{"formula": "orthorhombic F5ScSr", "sg": "Immm, No. 71", "xc": "PET-MAD-S 1.6 (machine-learned potential)", "lowest optical phonon frequency at Γ (imaginary shown as negative) [cm⁻¹]": 20.78}
{"formula": "trigonal AgIn2Ni2", "sg": "P3m1, No. 156", "xc": "GGA-PBEsol", "lattice parameter a [Å]": 4.284, "c-axis lattice parameter [Å]": 5.233, "density [g/cm^3]": 9.080, "mean distance to the closest neighbouring atom [Å]": 2.561}
{"formula": "PtNi", "sg": "P213", "xc": "GGA-PBEsol", "average volume per atom [Å3/atom]": 13.2}
{"formula": "monoclinic ordered WGe0.5Sn1.5", "sg": "Cm, No. 8", "xc": "r²SCAN", "average volume per atom [Å3/atom]": 18.4}
{"formula": "Ni7Au2", "sg": "P-31m", "xc": "DFT-LDA", "remark": "doubtful: it includes the strain energy of another functional's geometry", "formation energy per atom [eV/atom]": 0.21}
{"formula": "trigonal S8SnW2", "sg": "P-3m1, No. 164", "xc": "r2SCAN+rVV10", "electronic density of states near the Fermi level (within about 0.4 eV) [states/eV per atom]": 0.404}
{"formula": "CdSiP2", "sg": "I-42d", "case": "+1.5% biaxial strain in the (001) plane", "xc": "TASK", "harmonic mean of the directional hole effective masses [m0]": 0.318, "measured": "unstrained CdSiP2 (chalcopyrite, I-42d): hole mass = 0.7 m_e"}
{"formula": "cubic Ag3PS4", "sg": "P-43m, No. 215", "xc": "r²SCAN", "average volume per atom [Å3/atom]": 21.7, "measured": "Ag3PS4 (Pmn21): volume = 21.32 Å³/atom (diffraction)"}
{"formula": "M-type LuO4Ta", "sg": "C2/c, No. 15", "case": "-1% (001) biaxial strain", "xc": "r²SCAN", "average electron effective mass [m0]": 1.61}
{"formula": "trigonal Cd4MgS8Zn3", "sg": "P3m1, No. 156", "xc": "GGA-PBEsol", "formation energy per atom [eV/atom]": -0.76}
{"formula": "trigonal AsBCdO5", "sg": "P3121, No. 152", "xc": "mBJ", "remark": "doubtful", "harmonic mean of the directional hole effective masses [m0]": 1.706}
{"formula": "tetragonal Al4NiPtRu2", "sg": "P4mm, No. 99", "xc": "WC", "formation energy per atom [eV/atom]": -0.76}